| formula | symmetry | system | observed | theory | result |
|---|---|---|---|---|---|
| NaLiTa2O6 | Immm, orthorhombic | - | - | r2SCAN | E_form -2.90 eV per atom |
| rock-salt LaSb | Fm-3m | - | formation enthalpy -261.1 kJ/mol (300 K, direct-reaction isoperibol calorimetry) | r2SCAN | E_form -1.53 eV per atom |
| KCuNiO3 | P4122, tetragonal | - | - | r2SCAN | theoretical band gap 0.53 eV |
| Ba2InO3Cl | P4/nmm | - | - | r2SCAN | theoretical smallest direct gap 3.20 eV |
| SrMgTiO4 | P4mm, tetragonal | - | - | r2SCAN | E_form -3.21 eV per atom |
| PtHg4 | Im-3m | - | - | PBE | ρ 12.85 g/cm^3; formation energy with respect to competing phases -80 meV per atom; cohesive energy per atom 1.37 eV per atom; density of states at the Fermi level 0.21 per eV per atom |
| Mn2F5 | C2/c, monoclinic | - | Mn2F5 (phase not stated): density 3.86 g/cm³ (powder, directly measured, not X-ray) | PBE+U | ρ 2.74 g/cm^3 |
| Tl3CoCl5 | P2221 | - | Tl3CoCl5 (I4/mcm): volume 28.62 Å³/atom (diffraction) | r2SCAN+U | mean atomic volume 27.8 A^3/atom |
| TiW2O6 | P42/mnm, tetragonal | - | - | PBEsol | ρ 8.75 g/cm^3; density of states at the Fermi level 0.37 per eV per atom |
| CuFeF6 | R32, rhombohedral | - | - | PBE | mean atomic volume 13.3 A^3/atom |
| SnF3 | Fm-3m, cubic | - | - | r2SCAN | net magnetization 0.00 Bohr magnetons per atom |
| K2SrHfO4 | P2/c, monoclinic | - | - | r2SCAN | high-frequency dielectric constant ε∞ (r2SCAN) 3.28 |
| LiZnSbO4 | Imma, orthorhombic | - | - | r2SCAN | net magnetization 0.00 Bohr magnetons per atom |
| LuOI | R-3m, rhombohedral | - | - | r2SCAN+rVV10 | ρ 7.92 g/cm^3; formation energy with respect to competing phases 67 meV per atom; cohesive energy per atom 5.85 eV per atom |
| CrF4 | C2, monoclinic | - | CrF4 (amorphous): density 2.89 g/cm³ | r2SCAN+U | ρ 2.13 g/cm^3; formation energy with respect to competing phases 94 meV per atom |
| Eu2PBr2 | P-3m1, trigonal | - | - | PBEsol | f → unoccupied band transition energy within Hubbard-I 1.5 eV |
| TaIr3Ge4 | Pm, monoclinic | spin polarisation off | - | r2SCAN | modulus of rigidity 66 GPa; E 176 GPa |
| Sr4SiI4 | C2/m, monoclinic | - | - | r2SCAN+rVV10 | ρ 4.07 g/cm^3; formation energy with respect to competing phases -19 meV per atom; cohesive energy per atom 3.56 eV per atom |
| UPtAs | C2/m, monoclinic | - | - | r2SCAN | mean atomic volume 21.0 A^3/atom |
| PdBi | R3m, rhombohedral | - | - | r2SCAN | net magnetization 0.00 Bohr magnetons per atom |
| CsScSn2S6 | P63/mcm, hexagonal | - | - | PBE | mean atomic volume 31.6 A^3/atom |
| LuYTaVO8 | C2 | - | - | HSE06 | theoretical smallest direct gap 4.25 eV |
| CdSb2O6 | P-31m, trigonal | - | - | r2SCAN | ρ 6.49 g/cm^3; formation energy with respect to competing phases -47 meV per atom; cohesive energy per atom 4.12 eV per atom |
| PdSn2 | I4/mcm, tetragonal | - | PdSn2 (I41/acd): volume 21.37 Å³/atom (diffraction) | r2SCAN | mean atomic volume 21.1 A^3/atom |